Computed values

PBEsol+DMFT run on MoGeSi (I4mm) finished: largest lasting moment of a d shell in the paramagnet = 0.035 μB, largest instantaneous moment of a d shell = 1.686 μB, mass enhancement of the quasiparticles = 1.059
GW (G0W0@r2SCAN) run on herzenbergite (SnS) finished: computed band gap = 1.4 eV; vs measured: band gap 1.06 eV (single crystal, 300 K, indirect, XPS and IPES)
HSE06+BSE run on beta-Y2Si2O7 (C2/m) finished: binding energy of the lowest direct exciton = 0.677 eV, refractive index at 589 nm with excitons = 1.821; vs measured: Y2Si2O7 (phase not stated): refractive index 1.738 (at 589 nm, middle principal value)
DFT-r2SCAN run on Al5P2Sb3 (I-4m2) finished: lowest optical phonon at the zone centre (negative if imaginary) = 60.63 cm⁻¹
DFT-r2SCAN run on Co2SbAsS2 (P21) finished: mean electron mass = 3.06 m_e
DFT-r2SCAN run on Ag2Cu (P4/mmm) finished: resistivity times mean free path, ρλ (along c) = 8.866 10⁻¹⁶ Ω m²
HSE06+BSE run on Ca4O3S (I-42m), at 12 GPa finished: binding energy of the lowest direct exciton = 0.568 eV, energy of the lowest bright exciton = 4.748 eV, refractive index at 589 nm with excitons = 2.097
rSCAN run on ScAgZnAl (F-43m) finished: energy of formation = -0.3 eV/atom
r2SCAN+rVV10 run on Sn4Te4SeS (P2/m) finished: lowest optical phonon at the zone centre (negative if imaginary) = 34.74 cm⁻¹
DFT-r2SCAN run on ScZrTi2Sb2 (I4mm) finished: volume = 21 Å³/atom
DFT-r2SCAN run on Ga2AlAs3 (F222) finished: computed band gap = 0.0 eV
DFT-HSE06 run on LaB2C2 (I4/mcm) finished: volume = 11 Å³/atom; vs measured: LaB2C2 (P4/mbm): volume 11.55 Å³/atom (diffraction)